Computed values

| crystal | space group | system | theory | remark | result | experiment |
|---|---|---|---|---|---|---|
| Ga3AlAs4 | Amm2 | - | GGA-PBE | without LO-TO splitting | top zone-centre optical mode 350 cm-1 | - |
| BiNbLi2O6 | No. 146 | R3 chemical order, 50% hetero-pairs | SCAN | doubtful: it includes the strain energy of another functional's geometry | formation energy from the elements -1.86 eV atom⁻¹ | - |
| RuCoNiSi6 | Imm2 | - | GGA-PBE | - | maximum first-shell Si–neighbour separation r_max 2.920 Å | - |
| HfPbLi2Se4 | No. 25 | - | GGA-PBE | - | volume per atom 24.5 A^3/atom | - |
| RuSrO3 | No. 140 | under uniaxial strain of +2% in the [110] direction | CHGNet 0.3.0 (machine-learned potential) | - | volume per atom 12.7 A^3/atom | unstrained RuSrO3 (Pnma): volume 12.08 Å³/atom (diffraction) |
| Ni4CoSi10 | No. 166 | under uniaxial strain of -0.75% in the [0001] direction | GGA-PBE | - | ⟨ε⊥⟩ 0.232 % | - |
| Bi2O2Te | No. 160 | pressure: 4 GPa | rev-vdW-DF2 | - | theoretical smallest direct gap 0.445 eV | - |
| AlN | F-43m | - | PET-MAD-S 1.6+D3(BJ) (machine-learned potential) | - | volume per atom 10.3 A^3/atom | AlN (P63mc): volume 10.43 Å³/atom (diffraction) |